DFT results

[DFT (PBE)] In (indium) (space group R3̄m): atomic volume = 28 A^3/atom; vs experiment: In (I4/mmm): volume 26.14 Å³/atom (diffraction)
[PET-OMat-S (machine-learned potential)] WGeSi (space group Cm), uniaxially strained by -0.8% along [001]: atomic volume = 14 A^3/atom
[DFT (PBEsol)] GeSi5N8 (space group I-4), at 8 GPa: atomic volume = 10 A^3/atom
[DFT (PBE)] Ag₃V (space group Pm3̄m), uniaxially strained by -0.5% along [111]: atomic volume = 18 A^3/atom
[DFT (PBE)] KMoS2 (space group P-1), +1% uniaxial strain along [100]: atomic volume = 20 A^3/atom
[DFT (PBE)] NiPtFeMn (space group Pmmm), (001) plane strained biaxially by +0.5%: atomic volume = 13 A^3/atom
[DFT (PBEsol)] Ba2ZrTiO6 (space group Pmm2): atomic volume = 14 A^3/atom
[optB88-vdW] CuI (space group P4/nmm), -2% uniaxial strain along [110]: atomic volume = 27 A^3/atom; vs experiment: unstrained CuI (F-43m): volume 29.08 Å³/atom (diffraction)
[DFT (PBEsol)] SiCoGe (space group P6̄2m): atomic volume = 13 A^3/atom
[r2SCAN meta-GGA] columbite titanium dioxide, under an applied pressure of 6 GPa: atomic volume = 10 A^3/atom; vs experiment: TiO2 (P42/mnm) at ambient pressure: volume 10.41 Å³/atom (diffraction)
[DFT (PBEsol)] β-tin germanium (space group I4₁/amd): atomic volume = 18 A^3/atom; vs experiment: Ge (Fd-3m): volume 22.63 Å³/atom (diffraction)
[DFT (PBEsol)] In₂Sc₃Y₂N₇ (space group R3m), (0001) plane strained biaxially by +1%: atomic volume = 13 A^3/atom
[PET-OMat-S (machine-learned potential)] Mn₄HfCaSi₄ (space group C2/m): atomic volume = 15 A^3/atom
[PET-MAD-S 1.6 (machine-learned potential)] Sn₂Cu₂La (space group P4/nmm), uniaxially strained by +3% along [001]: atomic volume = 22 A^3/atom; vs experiment: unstrained Sn2Cu2La (P4/nmm): volume 20.94 Å³/atom (diffraction)
[r²SCAN+D3(BJ)] GaIn₂P₂As (space group P3m1): atomic volume = 24 A^3/atom
[EAM (force field)] FeCo₃ (space group C2/m): atomic volume = 11 A^3/atom